Crystal; Space group; Method; Bulk modulus [GPa]; lab value
monoclinic OsSbTe; P2₁/c, no. 14; r2SCAN+rVV10; 132; -
rock-salt magnesium selenide; Fm3̄m, no. 225; r2SCAN+rVV10; 68; bulk modulus 62.8 GPa (powder, energy-dispersive X-ray diffraction under pressure)
VO; C2/m; r2SCAN+U; 172; -
trigonal MnCoNi₂Ge₂; P3̄m1, no. 164; r2SCAN; 161; -
tetragonal scandium dioxide; P4₂/nmc, no. 137; r2SCAN; 184; -
Sc2Co4SnGe; P4/mmm; PBEsol; 166; -
rhombohedral Mn₂FeRe₂F₁₅; R3c, no. 161; r2SCAN+U; 22; -
orthorhombic TcRu₃; Pmmn, no. 59; r2SCAN; 338; -
tetragonal copper ferrite; P4₁22, no. 91; r2SCAN+U; 184; -
hexagonal Ti₃N; P6₃22, no. 182; r2SCAN; 169; -
tetragonal LaRhAl₄Si₂; I4mm, no. 107; r2SCAN; 100; -
AgIn(SeO4)2; C2/m; r2SCAN; 40; -